{"compound": "Li2MnV3O8", "space_group": "R3m", "system": "at 4 GPa", "method": "GGA-PBE", "maximum local spin moment [μB]": 4.094}
{"compound": "rutile FeF2", "space_group": "P42/mnm", "system": "+2% biaxial strain in the (001) plane, other dimensions held", "method": "rSCAN", "maximum local spin moment [μB]": 3.449, "measured": "unstrained FeF2 (P42/mnm): ordered moment 4 μB (for Fe, 23 K)"}
{"compound": "rhombohedral BiFeO3", "system": "at 5 GPa", "method": "r2SCAN meta-GGA", "maximum local spin moment [μB]": 3.725, "measured": "BiFeO3 (rhombohedrally distorted perovskite, R3c) at ambient pressure: ordered moment 4.11 μB (single crystal, for Fe)"}
{"compound": "juangodoyite (Na2CuC2O6)", "space_group": "P21/c, no. 14", "method": "PBE+U+D3(BJ)", "maximum local spin moment [μB]": 0.651}
{"compound": "tetragonal Gd3In4Si", "space_group": "I4/mcm, no. 140", "method": "PBE+U", "maximum local spin moment [μB]": 6.960}
{"compound": "rhombohedral InSbNi2O6", "space_group": "R3, no. 146", "method": "r2SCAN meta-GGA", "maximum local spin moment [μB]": 1.617, "measured": "ordered moment 1.89 μB (for Ni, at 1.7 K, by neutron diffraction, on a powder)"}
{"compound": "tetragonal Sr2HfMnO6", "space_group": "P4/mmm, no. 123", "method": "GGA-PBEsol", "remark": "not the ground state", "maximum local spin moment [μB]": 2.679}
{"compound": "tetragonal CdSn3Cu2O6", "space_group": "P4mm, no. 99", "system": "-1.5% biaxial strain in the (001) plane", "method": "PBE+D3(BJ)", "remark": "doubtful", "maximum local spin moment [μB]": 0.129}
{"compound": "tetragonal LaNi8Zn3", "space_group": "I41/amd, no. 141", "method": "GGA-PBE", "maximum local spin moment [μB]": 0.000}
{"compound": "orthorhombic LiCu3V2F12", "space_group": "Cmmm, no. 65", "method": "PBE+U", "maximum local spin moment [μB]": 1.880}
{"compound": "monoclinic Ag2Cu2TeO6", "space_group": "C2/m, no. 12", "method": "revPBE+D3(BJ)", "maximum local spin moment [μB]": 0.705}
{"compound": "orthorhombic Ca4ZrMn3O12", "space_group": "Amm2, no. 38", "method": "PBE+U", "maximum local spin moment [μB]": 3.200}
{"compound": "SrCo6Si6", "space_group": "Ibam", "method": "GGA-PBE", "maximum local spin moment [μB]": 0.000}
{"compound": "Li2CdMn3O8", "space_group": "R-3m", "system": "-3% biaxial strain in the (11-20) plane", "method": "GGA-PBE", "maximum local spin moment [μB]": 2.446, "direction-averaged in-plane stress σip (positive for tension) [GPa]": -5.605}
{"compound": "triclinic CuSnF6", "space_group": "P-1, no. 2", "method": "GGA-PBEsol", "maximum local spin moment [μB]": 0.741}
{"compound": "monoclinic Ag5CoSi2O8", "space_group": "C2, no. 5", "method": "PBE+U", "maximum local spin moment [μB]": 2.720}
{"compound": "orthorhombic AgMn3F7", "space_group": "Imma, no. 74", "method": "r2SCAN meta-GGA", "maximum local spin moment [μB]": 4.620}
{"compound": "Cr3CoS4Br4", "system": "sheet, +2.4% uniaxial strain along a shortest lattice vector", "method": "GGA-PBEsol", "maximum local spin moment [μB]": 2.667, "E_strain [meV per atom]": 4.853, "in-plane uniaxial stress (+ tensile, − compressive) [N/m]": 2.486}
{"compound": "tetragonal AgScV2O6", "space_group": "P4/mmm, no. 123", "method": "GGA-PBE", "remark": "doubtful", "maximum local spin moment [μB]": 0.861}
{"compound": "tetragonal CuFe2F6", "space_group": "P42/mnm, no. 136", "method": "r2SCAN meta-GGA", "maximum local spin moment [μB]": 3.820}
{"compound": "CoCl2", "system": "2D sheet, +4% uniaxial strain along a shortest lattice vector", "method": "WC", "maximum local spin moment [μB]": 2.484}
{"compound": "orthorhombic LiSrEuPb3", "space_group": "Fmmm, no. 69", "method": "PBE+U", "maximum local spin moment [μB]": 6.760}
{"compound": "rhombohedral BaFe2ZrO6", "space_group": "R3, no. 146", "method": "DFT-LDA", "maximum local spin moment [μB]": 3.618}
{"compound": "rhombohedral CaNi4O8", "space_group": "R-3m, no. 166", "system": "-3.6% biaxial strain in the (0001) plane, other dimensions held", "method": "GGA-PBE", "maximum local spin moment [μB]": 1.085, "E_strain [meV per atom]": 33.08, "direction-averaged in-plane stress σip (positive for tension) [GPa]": -12.21}
{"compound": "rhombohedral SbFeO3", "space_group": "R3c, no. 161", "system": "+1% biaxial strain in the (0001) plane, other dimensions held", "method": "revTPSS", "maximum local spin moment [μB]": 3.772}
{"compound": "orthorhombic MnNbO4", "space_group": "Cmmm, no. 65", "system": "at 4 GPa", "method": "AM05", "maximum local spin moment [μB]": 3.249}
{"compound": "Hf3VO8", "space_group": "Pmmm", "method": "rSCAN", "maximum local spin moment [μB]": 1.057}
{"compound": "orthorhombic Ba3FeHg10", "space_group": "Pmm2, no. 25", "method": "GGA-PBE", "maximum local spin moment [μB]": 2.530}
{"compound": "Ti3VO8", "space_group": "Cm", "system": "+1% biaxial strain in the (001) plane, other dimensions held", "method": "GGA-PBE", "maximum local spin moment [μB]": 0.703, "E_strain [meV per atom]": 2.547, "direction-averaged in-plane stress σip (positive for tension) [GPa]": 3.543}
{"compound": "Sr2TiMnO6", "space_group": "P4/mmm", "system": "at 8 GPa", "method": "GGA-PBEsol", "remark": "not the ground state", "maximum local spin moment [μB]": 2.550}
{"compound": "orthorhombic V2Ga4O9", "space_group": "Pbam, no. 55", "method": "r2SCAN meta-GGA", "maximum local spin moment [μB]": 1.860}
{"compound": "VO2", "space_group": "Pnma", "method": "GGA-PBE", "maximum local spin moment [μB]": 1.049, "energy relative to the I4/m phase [meV per atom]": -66.19}